Computed values

At the PBE0 level, 1T-HfTe$_2$ (P$\bar{3}$m1, No. 164) shows a theoretical band gap of 0.70 eV.

When PdSn2 (I41/acd) is measured, a = 6.491, c = 24.353 Å (diffraction). According to HSEsol, PdSn2 (I41/acd) has a lattice constant a of 6.484 Å and a lattice constant c of 23.980 Å.